First-principles data

## cubic gallium nitride, biaxial ε∥ = +0.8%, (001) plane
PBE results
atomic volume: 12.0 Å^3/atom
lab value: unstrained GaN (P63mc): volume 11.52 Å³/atom (diffraction)

## Ba₂ZrTiO₆ (Fm3̄m, No. 225)
PBEsol results
atomic volume: 13.6 Å^3/atom

## In2PAs (Pmn21)
r²SCAN+rVV10 results
atomic volume: 26.8 Å^3/atom

## Zn4SeS3 (P-43m)
r²SCAN+rVV10 results
atomic volume: 20.1 Å^3/atom

## GaAlNP (P3m1, No. 156)
PBE results
atomic volume: 15.5 Å^3/atom

## BaPd₂CTe (P4mm, No. 99)
PET-MAD-S 1.6 (machine-learned potential) results
atomic volume: 21.4 Å^3/atom

## magnesium orthosilicate (P3̄m1, No. 164), under uniaxial strain of -1% in the [0001] direction
LDA results
atomic volume: 10.1 Å^3/atom
lab value: unstrained Mg2SiO4 (Pnma): volume 10.33 Å³/atom (298 K, diffraction)

## Co₃PdSi₄ (R3, No. 146), biaxial ε∥ = -1%, (101̄0) plane
PET-OMat-S (machine-learned potential) results
atomic volume: 11.6 Å^3/atom